Task: estimate the hybrid DFT (HSE06) result for SnGe5 [Imm2] (remark: doubtful).
Answer: calculated band gap 0.20 eV

Task: estimate the DFT (r2SCAN) result for LaRhAs [I41md].
Answer: lattice constant a 4.207 Å, lattice constant c 14.94 Å, density 7.955 g/cm³ and mean distance to the nearest neighbour 2.707 Å
Experiment gives it a = 4.187, c = 14.95 Å (diffraction).

Task: estimate the AM05 result for Sc3IrGa2Al3 [P-62m].
Answer: volume 17.3 Å³ per atom

Q: What does PET-OMat-S (machine-learned potential) give for NiScSi [P-62m]?
A: The volume is 14.7 Å³ per atom.
In the lab, NiScSi (Pnma) shows a volume of 14.81 Å³/atom (diffraction).

Q: What does BEEF-vdW give for InZr2C [R3m] (at the lattice parameters of Nb2InC)?
A: The calculated band gap is 0.00 eV.

Task: estimate the SevenNet-l3i5 (machine-learned potential) result for MgNb2O5 [Cmcm].
Answer: formation energy -2.44 eV per atom

Task: estimate the SevenNet-l3i5 (machine-learned potential) result for GaIn2K3O6 [C2/m].
Answer: formation energy -1.60 eV per atom

Task: estimate the vdW-DF-C09 result for AuMg2Ba [Cmcm].
Answer: calculated band gap 0.00 eV

Q: What does SevenNet-0 (machine-learned potential) give for PbO [P4_2/mnm] (remark: without LO-TO splitting)?
A: The highest zone-center phonon frequency is 283 cm⁻¹.

Q: What does r2SCAN+rVV10 give for Au3Pd [P63/mmc] (on the lattice of Au3Cu)?
A: The density of states within about 0.2 eV of the Fermi level is 0.282 states/eV per atom.

Q: What does DFT (r2SCAN) give for Na3AsS4 [Pmn2_1]?
A: The mean electronic relative permittivity is 3.259 and the long-wavelength refractive index (mean over directions) is 1.805.

Task: estimate the r2SCAN+SOC result for Mo6IrAl [Pm-3] (remark: doubtful).
Answer: density of states within about 0.2 eV of the Fermi level 1.001 states/eV per atom

Q: What does HISS give for Sr4Se2BrCl3 [Cm]?
A: The calculated smallest direct gap is 4.877 eV.

Q: What does DFT (LDA) give for CdZnSn2O6 [R3]?
A: The mean electron effective mass is 0.18 electron masses.

Q: What does SevenNet-l3i5 (machine-learned potential) give for CrCaOS [Cmc2_1] (remark: doubtful: it relaxed to a cell whose proportions differ from the given one's by over 8%)?
A: The shear modulus (Hill average) is 14.73 GPa, the Young's modulus (Hill average) is 39.95 GPa, the Poisson's ratio (Hill average) is 0.356, the longitudinal speed of sound in a polycrystal is 4.669 km/s, the transverse speed of sound in a polycrystal is 2.207 km/s and the elastic Debye temperature is 276.0 K.

Task: estimate the PBEsol+D3(BJ) result for Hg3BeTe4 [P-4m2].
Answer: formation energy -0.07 eV per atom

Task: estimate the MACE-MPA-0 (machine-learned potential) result for Ir2Nb3Ti3 [R32].
Answer: elastic constant C44 42.41 GPa, Poisson's ratio (Hill average) 0.392, longitudinal speed of sound in a polycrystal 4.854 km/s, transverse speed of sound in a polycrystal 2.045 km/s and elastic Debye temperature 271.1 K

Q: What does hybrid DFT (HSE06) give for Bi4Pb2ZnCd [I-4]?
A: The calculated band gap is 0.00 eV.

Q: What does BEEF-vdW give for InSb [P4/nmm]?
A: The volume is 30.6 Å³ per atom.
In the lab, InSb (F-43m) shows a volume of 34.12 Å³/atom (diffraction).

Task: estimate the DFT (LDA) result for Au5Ti [Cmmm] (P = 10 GPa).
Answer: net magnetic moment 0.06 μB per atom

Task: estimate the MACE-MPA-0 (machine-learned potential) result for GeSn2Si [Cm].
Answer: bulk modulus 49 GPa

Q: What does LAK give for MnSe2 [P-3m1] (at the lattice parameters of MnS2)?
A: The net magnetic moment is 1.01 μB per atom.
As measured, MnSe2 (P-3m1) has a saturation moment per atom of 1.3 μB (monolayer, film, approximate, MBE-grown on GaSe-seeded GaAs).

Q: What does r2SCAN-L give for ScYCa4Se6 [C2/m]?
A: The formation energy is -2.04 eV per atom.

Q: What does DFT (r2SCAN) give for Na2GeMoN4 [I-4] (-0.8% axial strain in the [001] direction) (remark: without LO-TO splitting)?
A: The highest zone-center phonon frequency is 975 cm⁻¹.

Task: estimate the PET-MAD-S 1.6 (machine-learned potential) result for Nb2CaO6 [C2/m].
Answer: shear modulus (Hill average) 47.74 GPa, Young's modulus (Hill average) 123.1 GPa, Poisson's ratio (Hill average) 0.289, longitudinal speed of sound in a polycrystal 6.105 km/s, transverse speed of sound in a polycrystal 3.323 km/s and elastic Debye temperature 460.8 K

Task: estimate the DFT (PBEsol) result for SrSnAs [Cmcm] (remark: doubtful).
Answer: density of states within about 0.2 eV of the Fermi level 0.390 states/eV per atom

Task: estimate the r2SCAN+D3(BJ) result for TaZrSeTe3 [P3m1] (+1% equibiaxial strain in (0001)).
Answer: density of states within about 0.2 eV of the Fermi level 0.475 states/eV per atom, energy relative to the unstrained cell 1.909 meV/atom and mean in-plane stress, positive in tension 1.046 GPa

Task: estimate the HISS result for CoIrMnGe [F-43m] (P = 12 GPa).
Answer: calculated band gap 0.00 eV

Q: What does hybrid DFT (HSE06) give for SnAu2BeS4 [I-4] (at the lattice parameters of BeAg2SnS4)?
A: The calculated smallest direct gap is 0.934 eV.

Q: What does DFT (LDA) give for Zr2AlSi2 [Immm]?
A: The density of states within about 0.2 eV of the Fermi level is 0.428 states/eV per atom.

Task: estimate the DFT (PBEsol) result for SrClBr [R-3m] (+1% equibiaxial strain in (11-20)).
Answer: energy relative to the unstrained cell 0.825 meV/atom and mean in-plane stress, positive in tension 0.432 GPa

Q: What does optPBE-vdW give for Rh2InSi [P4/mmm]?
A: The density of states within about 0.2 eV of the Fermi level is 0.360 states/eV per atom and the mean Fermi velocity is 5.153 10⁵ m/s.